Sn4Ge10SiC (space group P1) (-2.25% biaxial strain in the (001) plane) was studied in r2SCAN, where its V/N equals 23.1 Å³ per atom.
ZnMn (space group P4/mmm) was studied in PBEsol, where its V/N equals 12.7 Å³ per atom. Experiment gives ZnMn (Pm-3m) a volume of 14.47 Å³/atom (diffraction).